Simulation summary

- V5Si [No. 65], at 1.5 GPa: PET-OMAD-S (machine-learned potential) (remark: without LO-TO splitting) highest zone-center phonon 397 cm⁻¹
- tungstenite (tungsten disulfide) [No. 194], +1.12% shear, axes [11-20] and [0001]: DD-PBE0 calculated band gap 1.6 eV; vs expt.: unstrained WS2 (P63/mmc): band gap = 1.35 eV (indirect, bulk)
- MnNi4 [No. 71]: MEAM (force field) (remark: without LO-TO splitting) highest zone-center phonon 300 cm⁻¹
- Hg3Mg2Se5 [R3m]: SevenNet-0 (machine-learned potential) (remark: without LO-TO splitting) highest zone-center phonon 271 cm⁻¹
- KNa2P [Pmmn]: HSE03 calculated band gap 0.7 eV
- Pb2ZnO2Br2 [No. 12]: vdW-DF3-opt2 volume 21 Å³ per atom
- AlSbAs2 [Cm]: SG4 density of states within about 0.2 eV of the Fermi level 0.222 states/eV per atom
- scandium(III) selenide [No. 62]: HSE06 volume 21 Å³ per atom
- Ti6Zn2AlIn3 [I4mm]: OFR2 volume 17 Å³ per atom
- nitrogen [No. 71], at 3 GPa: HSE06+BSE binding energy of the lowest direct exciton 4.835 eV, energy of the lowest bright exciton 7.338 eV, refractive index at 589 nm with excitons 1.544; vs expt.: N2 (solid) at ambient pressure: refractive index = 1.22 (at 488 nm, 60 K)
- Nb11Os [No. 71]: WC density of states within about 0.4 eV of the Fermi level 1.122 states/eV per atom
- SrScCuTe3 [Cmcm]: r²SCAN calculated band gap 0.5 eV
- lead(II) sulfide [No. 129]: r2SCAN+rVV10 (remark: without LO-TO splitting) highest zone-center phonon 175 cm⁻¹; vs expt.: PbS (Fm-3m): highest zone-centre phonon = 65 cm⁻¹ (at 300 K)
- SrIn2I4 [No. 12], (010) in-plane biaxial strain of -0.8%: rVV10 lowest optical phonon at the zone centre (negative if imaginary) 26.06 cm⁻¹
- PdRh2Al3 [No. 164]: TM formation energy -1.0 eV per atom
- diniobium carbide [No. 58]: LDA density of states within about 0.2 eV of the Fermi level 0.468 states/eV per atom